Simulation summary

Within r2SCAN+rVV10, RbKZn2P2 in P-3m1 is found to have a volume of 24.7 Å³ per atom.
Within MS2, Ge2YZn2 in P-3m1, #164 (remark: doubtful: it includes the strain energy of another functional's geometry) is found to have a formation energy of -0.37 eV per atom.
As measured, GeTeZr (P4/nmm) has a volume of 21.42 Å³/atom (diffraction). Within PET-OMAD-S (machine-learned potential), GeTeZr in P4/nmm, #129 is found to have a volume of 21.1 Å³ per atom.
B6MgTi2 in P6/mmm, #191 (cell parameters taken from MgSc2B6) was studied in MS-B86bl, where its density of states within about 0.2 eV of the Fermi level equals 0.249 states/eV per atom.
Within r2SCAN, O8TaTi2Y in I-4m2, #119 (remark: without LO-TO splitting) is found to have a highest zone-center phonon of 903 cm⁻¹.
Within PBEsol, Al3Ru2Ta in P4mm, #99 is found to have a formation energy of -0.54 eV per atom.
Bi2Sb2S3Se3 in R3m was studied in r2SCAN (remark: doubtful), where its hole mass (harmonic mean over directions) equals 1.002 m_e.
Within HSE12s, Cu3TaS2Te2 in Cmm2 (at 2 GPa) is found to have a calculated smallest direct gap of 2.284 eV.
gamma-indium(II) selenide (under biaxial strain of -3% in the (0001) plane, other dimensions fixed) was studied in PET-OMat-S+D3(BJ) (machine-learned potential), where its energy relative to the unstrained cell equals 14.52 meV/atom and its mean in-plane stress, positive in tension equals -2.899 GPa.
FeNi9V2 in Immm, #71 was studied in r2SCAN, where its density of states within about 0.4 eV of the Fermi level equals 0.868 states/eV per atom, its spin polarisation near the Fermi level equals -22.66 %, its highest zone-centre vibration of the computed cell equals 275.9 cm⁻¹, its largest spin moment on one atom equals 3.235 μB and its energy of mixing from VNi3 and FeNi3 in the I4/mmm structure equals 25.57 meV/atom.
BaCdPt2 in R-3m, #166 was studied in rMS-RPBEl, where its volume equals 26.4 Å³ per atom.
Within r2SCAN, Ga3LaPd2 in P6/mmm, #191 is found to have a phonon-limited resistivity at 300 K of 18.7 μΩ cm.
Within r2SCAN, AlInTe3 in R3c, #161 is found to have a shear modulus (Hill average) of 19.05 GPa, a Young's modulus (Hill average) of 50.93 GPa, an elastic constant C11 of 85.23 GPa, an elastic constant C12 of 44.90 GPa, an elastic constant C13 of 31.06 GPa and an elastic constant C33 of 85.23 GPa.
antifluorite Be2Si was studied in HSE06, where its density of states within about 0.2 eV of the Fermi level equals 0.094 states/eV per atom.
AuNbTa in P4/nmm, #129 was studied in HSE06, where its volume equals 17.6 Å³ per atom.
Within PET-OMAD-S (machine-learned potential), CuGeAs2 in I-42d is found to have a formation energy of 0.04 eV per atom.
Within PBEsol, AlAs6B2GaIn2 in P1, #1 (remark: doubtful: the gap is so narrow that the bands may be inverted) is found to have an electron effective mass of 0.31 electron masses.
Within PBEsol, Cu6TaVZn4 in I4/mmm, #139 (pressurized to 20 GPa) (remark: without LO-TO splitting) is found to have a highest zone-center phonon of 327 cm⁻¹.
Within HSE06+D3(BJ), Bi2S2Se in R3m, #160 is found to have a calculated band gap of 0.88 eV.
As measured, PtO (P42/mmc) has a formation enthalpy of -71.2 kJ/mol, or -0.369 eV/atom (298 K). tetragonal platinum monoxide was studied in LDA, where its formation energy equals -0.50 eV per atom.
Within PET-OMat-S (machine-learned potential), Nb2OsNiSn2 in I-42d is found to have a lowest optical phonon at the zone centre (negative if imaginary) of 85.50 cm⁻¹.
Within evGW@r2SCAN, Be2MgN2 in P-3m1, #164 is found to have a calculated band gap of 6.32 eV.
BiInNa2 in Cmcm, #63 was studied in r2SCAN, where its formation energy equals -0.28 eV per atom.
Within HISS, GeMnRhTi in F-43m, #216 ((001) in-plane biaxial strain of +0.8%) is found to have a calculated smallest direct gap of 2.018 eV, an energy relative to the unstrained cell of 2.286 meV/atom and a mean in-plane stress, positive in tension of 3.506 GPa.
Within PBEsol, MoP4Ta2W in Pmm2, #25 is found to have a lowest optical phonon at the zone centre (negative if imaginary) of 73.89 cm⁻¹, an electron-phonon coupling constant λ of 0.280 and an electrons' mean free path at 300 K of 7.871 nm.
Within LDA, caesium hexafluorotitanate in Fm-3m, #225 is found to have a calculated band gap of 5.24 eV.
CsKPdGe2 in P-6m2 (+2% biaxial strain in the (10-10) plane) was studied in B3LYP (remark: without LO-TO splitting), where its highest zone-center phonon equals 357 cm⁻¹.
GaGeTa2 in R3m, #160 was studied in rev-vdW-DF2, where its volume equals 17.1 Å³ per atom.
Al3AsIn2P4 in R3m, #160 was studied in PET-OMat-S (machine-learned potential), where its lowest optical phonon at the zone centre (negative if imaginary) equals 40.91 cm⁻¹.
Within r2SCAN, Hf3N2Zn2Zr in Cm, #8 is found to have a volume of 15.5 Å³ per atom.
AgNiPdSn in I-4m2, #119 was studied in PBEsol, where its volume equals 15.3 Å³ per atom.
Within PBEsol, L21 AlNi2Ta (remark: without LO-TO splitting) is found to have a highest zone-center phonon of 303 cm⁻¹.